Computed values

orthorhombic cadmium zinc telluride (Cd2ZnTe3) (Imm2) was studied in DFT (LDA), where its electron band mass equals 0.06 mₑ.
Within DFT-PBEsol, tetragonal chromium silver nitride (Cr3AgN) (P-4m2) is found to have a near-Fermi-level density of states (DOS, window half-width ≈ 0.4 eV) of 0.870 states/eV per atom and a max. atomic spin moment m_s of 2.251 Bohr magnetons.
cubic potassium lanthanum titanium oxide (KLaTi2O6) (Fm-3m) was studied in DFT-PBEsol, where its lowest zone-centre optic mode frequency (negative when imaginary) equals -162.1 cm-1, its orientationally averaged electronic relative permittivity ε_r,∞ equals 6.758, its long-wavelength refractive index n_∞ averaged over polarisation directions equals 2.599 and its birefringence n_∥ − n_⊥ relative to the optic axis equals 0.000.
Within DFT-PBEsol, rock salt tantalum carbide (+1.5% uniaxial strain along [001]) is found to have a near-Fermi-level density of states (DOS, window half-width ≈ 0.2 eV) of 0.317 states/eV per atom, a mean Fermi speed of 9.480 10⁵ m/s, an E_strain of 5.849 meV/atom and a uniaxial stress σ (positive in tension) of 11.11 GPa.
cubic V4CN3 (Pm-3m) was studied in SevenNet-l3i5 (machine-learned potential), where its mean atomic volume equals 8.8 A^3/atom.
Within DFT-PBEsol, 1:2 ordered perovskite barium magnesium niobate (at 5 GPa) is found to have a mean atomic volume of 13.1 A^3/atom. Measurements on Ba3MgNb2O9 (P-3m1) at ambient pressure find a volume of 13.64 Å³/atom (diffraction).
orthorhombic hafnium tin oxide (HfSnO4) (Pmmn) was studied in DFT (LDA) (remark: doubtful: it includes the strain energy of another functional's geometry), where its formation energy per atom equals -2.94 eV/atom.
Within DFT (LDA), 4H-silicon carbide (-1% biaxial strain in the (0001) plane) is found to have a mean atomic volume of 9.9 A^3/atom. As measured, unstrained SiC (R3m) has a volume of 10.34 Å³/atom (diffraction).
Within PET-OMat-S (machine-learned potential), Hf2TiRuN4 (Pmmm) (at 6 GPa) is found to have a mean atomic volume of 10.6 A^3/atom.
Within DFT-PBEsol, orthorhombic strontium scandium niobium oxide (Sr2ScNbO6) (Amm2) is found to have a lattice parameter a of 8.059 Å, a lattice parameter b of 5.714 Å, a lattice constant c of 5.743 Å, a ρ of 5.138 g/cm^3 and an avg. NN distance r_NN of 2.090 Å.
tetragonal ruthenium niobium nitride (RuNbN2) (P4/mmm) was studied in revTPSS, where its mean atomic volume equals 10.4 A^3/atom.
tetragonal NaBiS2 (sodium bismuth sulfide) (I41/amd) (+2% biaxial strain in the (001) plane, other dimensions held) was studied in DFT-PBEsol, where its electron band mass equals 0.15 mₑ.
Within DFT-PBE, a two-dimensional crystal of InSbSeTe2 (remark: doubtful) is found to have a CBM depth below vacuum of 4.33 eV.
Within DFT-r2SCAN, tetragonal K2PtBr4 (potassium tetrabromoplatinate(II)) (P4/mmm) is found to have a mean atomic volume of 34.0 A^3/atom.
GeGaSb3Te7 (P3m1) was studied in DFT-PBEsol, where its near-Fermi-level density of states (DOS, window half-width ≈ 0.4 eV) equals 0.265 states/eV per atom.
L11 PtCu (R-3m) was studied in WC, where its mean Fermi speed equals 7.691 10⁵ m/s.
Sn2ZrTiO6 (Pmm2) (+3% uniaxial strain along [001], other dimensions held) was studied in optB88-vdW, where its calculated minimum direct band gap equals 1.758 eV.
hexagonal ordered AlSe0.5S0.5 (P-6m2) was studied in r2SCAN+rVV10, where its mean atomic volume equals 23.4 A^3/atom.
Within r2SCAN+rVV10, anatase titanium dioxide (-1% biaxial strain in the (110) plane) is found to have a mean atomic volume of 11.3 A^3/atom. Experimentally, unstrained TiO2 (I41/amd) has a volume of 11.17 Å³/atom (diffraction).
Ti3VAl2C2 (P3m1) (+2% biaxial strain in the (0001) plane) was studied in DFT-PBEsol, where its near-Fermi-level density of states (DOS, window half-width ≈ 0.2 eV) equals 0.459 states/eV per atom, its E_strain equals 9.768 meV/atom and its average in-plane stress (σ_xx + σ_yy)/2 (tensile > 0) equals 5.848 GPa.
Within MACE-MPA-0+D3(BJ) (machine-learned potential), tetragonal SnCO4 (I-4) is found to have a formation energy per atom of -1.39 eV/atom.
Within DFT (LDA), rhombohedral VNbCSi (R3m) (on the lattice of TiNbCSi) is found to have a calculated bandgap energy of 0.00 eV.
Within DFT-PBEsol, cubic molybdenum aluminum selenide (Mo4AlSe8) (F-43m) (started as Imm2) (remark: doubtful: the cell's symmetry or starting geometry may have kept it from a lower structure) is found to have a near-Fermi-level density of states (DOS, window half-width ≈ 0.4 eV) of 0.378 states/eV per atom, a spin polarization P close to the Fermi level of -23.27 % and a max. atomic spin moment m_s of 0.238 Bohr magnetons.
Within DFT-PBE, hexagonal ordered InGa0.5Al0.5S3 (P-6m2) (at 2 GPa) is found to have a relative volume variation of -2.507 %.